Simulation summary

Calculations on SrCaCl4 (I41/a) with r²SCAN+rVV10 yield a volume per atom of 26.4 Å^3/atom. When Tb2O2Te (I4/mmm) is measured, the volume is 19.32 Å³/atom (diffraction). With DFT-r2SCAN, we obtain for Tb2O2Te (I4/mmm) a volume per atom of 19.3 Å^3/atom. Measurements on MgCuSn (F-43m) find a volume of 20.09 Å³/atom (diffraction). Calculations on MgCuSn (F-43m) with DFT-r2SCAN yield a volume per atom of 19.6 Å^3/atom. With DFT-HSE06, we obtain for Ag2HgSiSe3S (Pmn21) a volume per atom of 25.2 Å^3/atom. In the lab, RhSn (P213) shows a volume of 16.90 Å³/atom (diffraction). Calculations on FeSi-type RhSn with DFT-r2SCAN yield a volume per atom of 17.1 Å^3/atom. With DFT-r2SCAN, we obtain for Ca2BeN2 (I4/mmm) a volume per atom of 14.4 Å^3/atom. With DFT-r2SCAN, we obtain for ZrTaC2 (P4/mmm) a volume per atom of 12.0 Å^3/atom. Calculations on YHfF7 (P2_1) with r²SCAN0 yield a volume per atom of 15.2 Å^3/atom. Measurements on Sb2Se3 (Pnma) find a volume of 26.92 Å³/atom (diffraction). Calculations on Sb2Se3 (P21/c) with r²SCAN+rVV10 yield a volume per atom of 28.6 Å^3/atom. With DFT-r2SCAN, we obtain for Na2In3Ge (Cm) a volume per atom of 25.9 Å^3/atom. Calculations on MgZr2 (R-3m) with DFT-r2SCAN yield a volume per atom of 23.5 Å^3/atom. Calculations on Rb2AgPS4 (P-1) with HSE06+D3 yield a volume per atom of 27.0 Å^3/atom. Experiment gives Sr3As4 (Fdd2) a volume of 28.30 Å³/atom (diffraction). With r²SCAN+rVV10, we obtain for Sr3As4 (Fdd2) a volume per atom of 28.3 Å^3/atom. Calculations on PdPt4Sb2 (I4/mcm) with r²SCAN+rVV10 yield a volume per atom of 18.6 Å^3/atom. With DFT-r2SCAN, we obtain for NaAg2In5 (Immm) a volume per atom of 24.9 Å^3/atom. Calculations on Pd5CuP (P4/mmm) with DFT-r2SCAN yield a volume per atom of 14.5 Å^3/atom.